Computed values

ErTi31C31H (space group C2/m) / DFT (r2SCAN) (remark: 4f moments left out) / net magnetic moment μ: 0.00 μB per atom
BeGa<sub>2</sub>GeAs<sub>4</sub> (space group I-42m, No. 121) / DFT (r2SCAN) / calculated band-gap energy: 0.96 eV
Li<sub>6</sub>MgZnP (space group P3m1, No. 156) / DFT (r2SCAN) / V/N: 15.5 A^3/atom
ScNiAs (space group Pnma) / r2SCANh / net magnetic moment μ: 0.00 μB per atom
CeZr<sub>6</sub>Sn<sub>16</sub>TcO<sub>48</sub> (space group P3, No. 143) / DFT (r2SCAN) / V/N: 12.3 A^3/atom
Sr<sub>3</sub>Lu<sub>4</sub>O<sub>9</sub> (space group R3, No. 146) / hybrid DFT (HSE06) / calculated band-gap energy: 4.74 eV
SrCa<sub>2</sub>AlO<sub>4</sub>F (space group I4/mcm, No. 140) / DFT (r2SCAN) / calculated band-gap energy: 5.58 eV
RbPbBr3 (space group Cmcm) / r2SCAN+rVV10 / shear modulus μ: 8 GPa / E: 22 GPa
Ag<sub>16</sub>Cd<sub>7</sub>RuSi<sub>8</sub>Te<sub>8</sub>Se<sub>24</sub> (space group Cm, No. 8) / r2SCAN+rVV10 / E<sub>f</sub>: -0.30 eV per atom
MgZr<sub>2</sub>N (space group R-3m, No. 166) / DFT (r2SCAN) / minimum site-exchange energy of two unlike atoms: 1.60 eV
La<sub>7</sub>Cu<sub>16</sub>SnO<sub>32</sub> (space group P1, No. 1) / hybrid DFT (HSE06) (remark: the magnetic order is undecided) / highest magnetic moment on any atom: 0.71 Bohr magnetons / magnetization: 0.16 T / FM stabilisation energy against the most favourable competing order: -1 meV per magnetic atom
β-Ta (space group P4<sub>2</sub>/mnm, No. 136), (211) slab / DFT (r2SCAN) / surface energy: 2.89 J m-2 [observed: Ta (Im-3m): mean surface energy = 2.5 J/m² (at the melting point)]
BaCuSi (space group P2<sub>1</sub>3, No. 198), (100) slab / r2SCAN+rVV10 / work function Φ: 2.97 eV
CdTe (space group Pbca, No. 61) / r2SCAN+rVV10 / V/N: 35.1 A^3/atom [observed: CdTe (F-43m): volume = 34.01 Å³/atom (diffraction)]
Bi<sub>2</sub>Ge<sub>2</sub>S<sub>7</sub> (space group P1, No. 1) / r2SCAN+rVV10 / bulk modulus K: 17 GPa
MnGe<sub>2</sub>O<sub>6</sub> (space group P4<sub>2</sub>/mnm, No. 136) / r2SCAN+U / E<sub>f</sub>: -1.89 eV per atom